Computed values

With r2SCAN, we obtain for ordered AlAs<sub>0.25</sub>Sb<sub>0.75</sub> [P-4m2] (under uniaxial strain of +1% in the [100] direction) a mean atomic volume of 27.9 Å^3/atom.

Calculations on MoTlOCl4 [C2] (-0.75% biaxial strain in the (100) plane) with r2SCAN+rVV10 yield a lowest optical phonon frequency at Γ (imaginary shown as negative) of 37.18 cm^-1.

Calculations on Be<sub>4</sub>CdSSe<sub>4</sub> [I-4m2] with PBEsol yield an effective mass of electrons of 0.47 m_e.

Calculations on β-MoZnO<sub>4</sub> (biaxial ε<sub>∥</sub> = -3%, (100) plane) with DD-RSH-CAM yield a theoretical energy band gap of 4.71 eV. Measurements on unstrained MoZnO4 (P2/c) find a band gap of 3.17 eV (powder, diffuse reflectance).

Calculations on Al2ScGaN4 [R3m] with PBEsol yield a Debye characteristic temperature from elastic data of 880.4 K.

With HSE06, we obtain for TlMgRbF<sub>4</sub> [I4mm] (biaxial ε<sub>∥</sub> = -2.4%, (001) plane) a theoretical minimum direct band gap of 5.163 eV.

With PET-OMAD-S (machine-learned potential), we obtain for NbZr<sub>3</sub>N<sub>4</sub> [I4/mmm] a mean atomic volume of 11.5 Å^3/atom.

Calculations on chalcopyrite AlCuTe<sub>2</sub> (biaxial ε<sub>∥</sub> = -2.4%, (001) plane) with HSE06 yield a theoretical minimum direct band gap of 2.282 eV, a strain-induced change in total energy of 7.279 meV atom⁻¹ and a mean in-plane normal stress in the tension-positive convention of -1.796 GPa. Measurements on unstrained AlCuTe2 (I-42d) find a band gap of 2.06 eV.